Calculated properties

[PET-OMat-S (machine-learned potential)] rhombohedral Ti5CN4 [R-3m]: V/N = 9.7 Å³/atom
[PET-OMat-S (machine-learned potential)] ScYAl2O6 [P4/mmm], at 20 GPa: V/N = 9.2 Å³/atom
[PET-OMat-S (machine-learned potential)] cubic TiMoCr2 [Fm-3m]: V/N = 13.7 Å³/atom
[PET-OMat-S (machine-learned potential)] Ga2NP [P3m1], P3m1 order with 50% unlike pairs: V/N = 16.1 Å³/atom
[PBE] trigonal TiNb3C2N2 [P3m1], biaxial ε∥ = -0.5%, (0001) plane: V/N = 10.9 Å³/atom
[PET-OMAD-S+D3(BJ) (machine-learned potential)] CsPbBr2I [Amm2], -1.5% uniaxial strain along [100]: V/N = 41.2 Å³/atom
[PBE] rhombohedral Mg2Zn [R32]: V/N = 19.7 Å³/atom
[PET-OMAD-S (machine-learned potential)] CuAu-type In0.5Ga0.5P: V/N = 22.7 Å³/atom
[PBE+D3] trigonal Ga2SSe2 [P3m1], under 3 GPa pressure: V/N = 20.1 Å³/atom
[LDA] HfSiO4 [I41md]: V/N = 9.9 Å³/atom; vs experimental value: HfSiO4 (I41/amd): volume 10.73 Å³/atom (diffraction)
[PET-OMAD-S (machine-learned potential)] In2O [Pn-3m]: V/N = 21.4 Å³/atom
[PET-OMAD-S (machine-learned potential)] tetragonal ordered NaCuSe0.5Te0.5 [P4mm]: V/N = 20.3 Å³/atom
[PET-OMat-S (machine-learned potential)] cubic Sr2HfSnO6 [Fm-3m]: V/N = 14.0 Å³/atom
[PBEsol] orthorhombic TiRu3Al6 [Amm2], biaxial ε∥ = +1%, (010) plane: V/N = 14.2 Å³/atom
[rVV10] hexagonal GST [P-3m1], biaxial ε∥ = -1.6%, (0001) plane: V/N = 31.1 Å³/atom
[r2SCAN] orthorhombic Ca2OF2 [Cmmm]: V/N = 14.4 Å³/atom